Simulation summary

With PET-OMAD-S (machine-learned potential), we obtain for LaAu₂Si₂ [I4/mmm] a volume of 19.0 Å³ per atom. In the lab, it shows a volume of 19.15 Å³/atom (diffraction).
Calculations on ordered W₀.₅Mo₀.₅Ge₀.₂₅Si₁.₇₅ [P4mm] (under biaxial strain of -2.4% in the (001) plane) with WC yield a density of states within about 0.4 eV of the Fermi level of 0.145 states/eV per atom.
Calculations on ordered Ga₀.₅Al₀.₅P₀.₅Sb₀.₅ [R3m] ((0001) biaxial strain, ε_∥ = +2%, ε_⊥ = 0) with MACE-MPA-0 (machine-learned potential) yield an energy relative to the unstrained cell of 9.152 meV/atom and a mean in-plane stress, positive in tension of 2.830 GPa.
Calculations on K₂SeBr₆ (potassium hexabromoselenate) [Fm-3m] (-1% uniaxial strain parallel to [111]) with GLLB-SC (remark: doubtful) yield a hole mass (harmonic mean over directions) of 1.862 m_e.
Calculations on ordered Ga₀.₅Al₀.₅P₀.₂₅As₀.₇₅ [Cm] with r²SCAN+D3(BJ) (remark: doubtful: it includes the strain energy of another functional's geometry) yield a formation energy of -0.54 eV per atom.
With PBEsol, we obtain for Pb₃Hf₂TiO₉ [Pm] a volume of 13.6 Å³ per atom.
With SevenNet-l3i5 (machine-learned potential), we obtain for V₂N (divanadium nitride) [I4₁/amd] a bulk modulus of 268 GPa.
Calculations on MgMn₂S₄ [Fd-3m] (-4.5% uniaxial strain parallel to [110]) with PBE yield a density of states within about 0.4 eV of the Fermi level of 0.590 states/eV per atom, a spin polarisation near the Fermi level of -78.93 % and a largest spin moment on one atom of 1.976 μB.
Calculations on GaTaCGe [P3m1] (at the lattice parameters of GaVCGe) with PBEsol yield a mean distance to the nearest neighbour of 2.107 Å and a mean distance from the Ta site to its first shell of neighbours of 2.463 Å.
Calculations on 2H-germanium with PET-MAD-S 1.6 (machine-learned potential) yield an elastic constant C44 of 30.93 GPa, a Poisson's ratio (Hill average) of 0.237, a Vickers hardness (empirical estimate) of 5.737 GPa, a longitudinal speed of sound in a polycrystal of 4.589 km/s, a transverse speed of sound in a polycrystal of 2.694 km/s and an elastic Debye temperature of 312.5 K. As measured, Ge (Fd-3m) has a Poisson's ratio of 0.28, a microindentation hardness of 7.644 GPa, a longitudinal speed of sound of 5400 m/s, or 5.4 km/s (low frequency), a transverse speed of sound of 3.1 km/s (293 K) and a Debye temperature of 374 K (compiled low-temperature limit).
With PBEsol, we obtain for MgSn2O3 [P21/m] a density of 4.853 g/cm³, a mean distance to the nearest neighbour of 2.086 Å, a lattice constant a of 5.974 Å, a lattice constant b of 3.944 Å, a lattice constant c of 9.049 Å and a β of the conventional cell of 96.20 °.
Calculations on D022-TiGa₃ (uniaxially strained by -3% along [110], zero transverse strain) with PBEsol yield a calculated band gap of 0.00 eV. As measured, unstrained TiGa3 (tetragonal, I4/mmm) has a band gap of 0 eV (a metal, no gap).
Calculations on ordered Ba₀.₅Sr₀.₅NbO₃ [Fm-3m] (under biaxial strain of -2.25% in the (001) plane) with PBE yield a density of states within about 0.2 eV of the Fermi level of 0.238 states/eV per atom, an energy relative to the unstrained cell of 18.05 meV/atom and a mean in-plane stress, positive in tension of -9.578 GPa.
With PET-OMat-S (machine-learned potential), we obtain for Hf2ZrTi2O10 [R3m] a lowest optical phonon at the zone centre (negative if imaginary) of -176.1 cm⁻¹.
Calculations on VMnAg₅ [Cm] with PBE (remark: not the ground state; doubtful: it includes the strain energy of another functional's geometry) yield a formation energy of 0.26 eV per atom.
With r²SCAN+D3(BJ), we obtain for HgBr (mercury(I) bromide) [I4/mmm] (-1.6% uniaxial strain parallel to [100]) a lattice constant c of 11.29 Å, a density of 7.659 g/cm³, a mean distance to the nearest neighbour of 2.589 Å, a shortest distance from Hg to its first shell of neighbours of 2.589 Å, a longest distance from Hg to its first shell of neighbours of 2.592 Å and a mean transverse strain of 0.766 %. Experiment gives unstrained HgBr (I4/mmm) a density of 7.51 g/cm³. Experiment gives unstrained HgBr (HgCl type, I4/mmm) a = 4.66, c = 11.12 Å.